PdS2 in P6_3/mmc by PBE+D3(BJ) (remark: doubtful) -> mean density of states in a window of roughly ±0.2 eV centred on EF 0.311 states/eV per atom
Ta2LiAgO6 in Cmmm, at 2 GPa by DFT-PBE -> maximum distance from Ta to its first-shell neighbors 2.001 angstrom, volumetric change -1.257 %
TaFeCaO5 in C2/c by PBE+U -> enthalpy of formation -2.91 eV per atom
AlInN2 in Pna2_1 by DFT-PBE -> V/N 13.1 A^3/atom
L10 PtFe in P4/mmm, +1% biaxial strain in the (001) plane, other dimensions held by DFT-r2SCAN -> mean density of states in a window of roughly ±0.2 eV centred on EF 0.648 states/eV per atom, average electron speed at the Fermi level 5.082 10⁵ m/s, spin polarisation in the vicinity of the Fermi level -59.53 %, largest on-site spin moment 3.287 Bohr magnetons, energy difference ΔE with respect to the unstrained lattice 3.595 meV atom⁻¹, average in-plane stress (σxx + σyy)/2 (tensile > 0) 4.381 GPa [experiment: PtFe (P4/mmm): ordered moment 2.8 μB (for Fe, by neutron diffraction, on a bulk sample)]
K4TiSe4 in P-43m by DFT (LDA) -> V/N 30.0 A^3/atom
Rb2GeS3 in C2/m, +1% biaxial strain in the (100) plane by DFT-PBE -> calculated E_gap 2.22 eV
AlGaN2 in P4/mmm, +0.8% biaxial strain in the (001) plane by DFT-PBEsol -> εzz (z normal to the (001) plane) -0.686 %
cubic perovskite SnPbO3, on the lattice of CaSnO3 by DFT-PBEsol -> nearest-neighbor distance averaged over all atoms 2.178 angstrom, average Pb-site bond length (12 nearest neighbors) 2.845 angstrom
VNiTe4 in P2_1/m, +2.4% uniaxial strain along [010], other dimensions held by DFT-PBEsol -> nearest-neighbor distance averaged over all atoms 2.570 angstrom, shortest center-to-vertex distance in the Te coordination polyhedron 2.540 angstrom, maximum distance from Te to its first-shell neighbors 2.720 angstrom
SnPb3O in Pm-3m, on the lattice of Ca3SnO by DFT-PBEsol (remark: doubtful) -> mean density of states in a window of roughly ±0.2 eV centred on EF 0.298 states/eV per atom
antifluorite Mg2Si by MACE-MPA-0 (machine-learned potential) -> bulk modulus 50 GPa [experiment: bulk modulus 55 GPa]
In2MnPbTe4 in I-42m by LAK -> mean density of states in a window of roughly ±0.4 eV centred on EF 0.388 states/eV per atom, largest on-site spin moment 4.290 Bohr magnetons
Sn4S5Se3 in Cm, -3% biaxial strain in the (100) plane by HSE06@PBE -> calculated E_gap 0.78 eV [experiment: unstrained SnS1.25Se0.75 (alloy, P-3m1): optical gap 1.71 eV (300 K, piezoreflectance)]
CuO in P4_2/mnm by PET-OMat-S (machine-learned potential) (remark: doubtful: the cell is unstable against strain in DFT) -> C44 0.71 GPa, ν_VRH 0.464 [experiment: CuO (C2/c): Poisson's ratio 0.31 (polycrystal, measured elastic data extrapolated to full density)]
VSe in Cmcm, +1.5% shear strain between [010] and [001] by DFT-PBEsol -> net magnetic moment μ 0.00 Bohr magnetons per atom
GeSn3Si2N8 in C2 by DFT-PBEsol -> electron effective mass 0.21 m₀
Ta5SiC6 in P31m by MACE-MPA-0 (machine-learned potential) -> bulk modulus 213 GPa
NaHZnSiO4 in P2_12_12_1 by DFT-PBEsol (remark: doubtful) -> directionally averaged hole effective mass (harmonic mean) 2.106 m₀
HfTi2ZrN4 in P2/m by PET-OMat-S (machine-learned potential) -> bulk modulus 250 GPa
R8 Ge in R-3 by DFT-PBE -> V/N 21.6 A^3/atom [experiment: Ge (Fd-3m): volume 22.64 Å³/atom (298 K, diffraction)]
MgMnS2 in C2/m, +2.25% shear strain between [001] and [010] by DFT-PBE -> nearest-neighbor distance averaged over all atoms 2.441 angstrom, shortest center-to-vertex distance in the Mn coordination polyhedron 2.397 angstrom, maximum distance from Mn to its first-shell neighbors 2.591 angstrom
Ti2WHfO8 in Pmm2, +1.5% biaxial strain in the (001) plane, other dimensions held by DFT (LDA) -> mean density of states in a window of roughly ±0.4 eV centred on EF 0.157 states/eV per atom
SnZnCs6S6 in Cm, -2.4% biaxial strain in the (100) plane by DFT-PBEsol -> energy difference ΔE with respect to the unstrained lattice 3.756 meV atom⁻¹, average in-plane stress (σxx + σyy)/2 (tensile > 0) -0.691 GPa